Lattice constant a: calculated and measured

Sr2MnWO6 (Fm-3m): measured: 8.01 Å (cubic, (NH4)3FeF6 type) | calculated: PBEsol 7.86 Å
Sr2Cu2NiO2Se2 (I4/mmm): measured: 4.026 Å (tetragonal Sr2Mn3Sb2O2 type, 300 K, combined synchrotron X-ray and neutron powder diffraction) | calculated: r2SCAN 3.922 Å
hcp Ca (P63/mmc): measured: 3.98 Å (β, hcp); 3.99 Å (hcp, Mg type); 3.95 Å (γ, hcp, high-temperature phase) | calculated: r2SCAN 3.935 Å; PBEsol 3.846 Å
CsCl-type DyAl: measured: 3.683 Å (CsCl type, X-ray diffraction) | calculated: PBEsol 3.556 Å
Heusler Pd2HfAl (Fm-3m): measured: 6.367 Å (295 K, powder X-ray diffraction); 6.376 Å (L2_1 Heusler, polycrystal, powder XRD) | calculated: PBE 6.428 Å; PBEsol 6.348 Å; r2SCAN+rVV10 6.366 Å; r2SCAN 6.379 Å; PBE0 6.394 Å
OsO2 (P42/mnm): measured: 4.519 Å (rutile type); 4.51 Å (tetragonal) | calculated: PBE0 4.502 Å; LDA 4.419 Å; PBEsol 4.458 Å; PBE 4.508 Å; revPBE+D3 4.487 Å
Rb2TaBr6 (Fm-3m): measured: 10.62 Å (single crystal, 296 K, single-crystal X-ray diffraction) | calculated: r2SCAN 10.6 Å
ZrFe4Si2 (P42/mnm): measured: 7.004 Å (X-ray diffraction); 6.992 Å (tetragonal ZrFe4Si2-type, powder x-ray diffraction) | calculated: PBEsol 6.841 Å; r2SCAN 7.014 Å; PBE 6.905 Å
trirutile CoTa2O6: measured: 4.73 Å (trirutile); 4.736 Å (powder, neutron diffraction); 4.737 Å (trirutile, 300 K, powder XRD Rietveld refinement); 4.734 Å (300 K, powder X-ray diffraction) | calculated: LDA 4.706 Å; PBEsol 4.753 Å; r2SCAN+D4 4.738 Å; PBE 4.803 Å; r2SCAN 4.749 Å
Na10SrSn12 (I-43m): measured: 11.218 Å (293 K, diffraction) | calculated: r2SCAN 11.26 Å
Pd8In2Se (P4/mmm): measured: 4.007 Å (powder X-ray diffraction) | calculated: LDA 3.963 Å
CaAgAs (P-62m): measured: 7.208 Å (powder XRD) | calculated: r2SCAN 7.208 Å; PBEsol 7.104 Å; PBE 7.252 Å
L10 ZnPt: measured: 2.864 Å (diffraction) | calculated: PBEsol 2.836 Å; PBE 2.875 Å; r2SCAN 2.848 Å
Rb2KNiF6 (Fm-3m): measured: 8.73 Å (powder) | calculated: r2SCAN 8.715 Å
TbTlS2 (R-3m): measured: 4.07 Å (alpha-NaFeO2 type) | calculated: PBEsol 3.97 Å
RbSn2Br5 (I4/mcm): measured: 8.433 Å (tetragonal, (NH4)Pb2Br5 type, 295 K, neutron powder diffraction) | calculated: vdW-DF-cx 8.271 Å; r2SCAN 8.49 Å; rev-vdW-DF2 8.358 Å; PBE 8.548 Å; LDA 8.09 Å